{"compound": "NiAs-type scandium monotelluride", "space_group": "P6_3/mmc", "method": "WC", "density of states within about 0.2 eV of the Fermi level [states/eV per atom]": 0.807, "mean Fermi velocity [10⁵ m/s]": 3.301}
{"compound": "Y2Si2O7 (YPS)", "space_group": "Fd-3m", "method": "r²SCAN+rVV10", "hole mass (harmonic mean over directions) [m_e]": 1.476}
{"compound": "Al2Cs2As2S", "space_group": "C2/m", "method": "PBEsol+D3(BJ)", "energy of formation [eV per atom]": -0.83}
{"compound": "RhSn", "space_group": "P63/mmc", "expt.": "RhSn (P213): volume = 16.90 Å³/atom (diffraction)", "method": "SCAN", "volume [Å³ per atom]": 18.9}
{"compound": "Sc3Se2S2", "space_group": "C2/m", "method": "DFT-PBEsol", "volume [Å³ per atom]": 20.4}
{"compound": "CuLaO2", "space_group": "P6_3/mmc", "expt.": "CuLaO2 (3-layer polytype, R-3m): highest zone-centre phonon = 652 cm⁻¹ (powder, Raman)", "method": "SevenNet-0 (machine-learned potential)", "remark": "without LO-TO splitting", "top optical phonon [cm⁻¹]": 737}
{"compound": "Ba2Zn", "space_group": "I4/mmm", "method": "DFT-PBEsol", "volume [Å³ per atom]": 40.2}
{"compound": "LaAsO3", "space_group": "R3m", "method": "DFT-r2SCAN", "remark": "without LO-TO splitting", "top optical phonon [cm⁻¹]": 750}
{"compound": "RhAsO4", "space_group": "Cmmm", "method": "MS-PBEl", "density of states within about 0.2 eV of the Fermi level [states/eV per atom]": 0.122}
{"compound": "BaAlGaO4", "space_group": "P1", "method": "SevenNet-0 (machine-learned potential)", "elastic Debye temperature [K]": 365.4}
{"compound": "ordered Zn0.5Cd0.5S0.5Se0.5", "space_group": "Cm", "system": "(001) plane strained biaxially by +1%, remaining dimensions unchanged", "method": "DFT-r2SCAN", "static permittivity": 9.6}
{"compound": "Au2CaSi2", "space_group": "I4/mmm", "method": "OFR2", "energy of formation [eV per atom]": -0.49}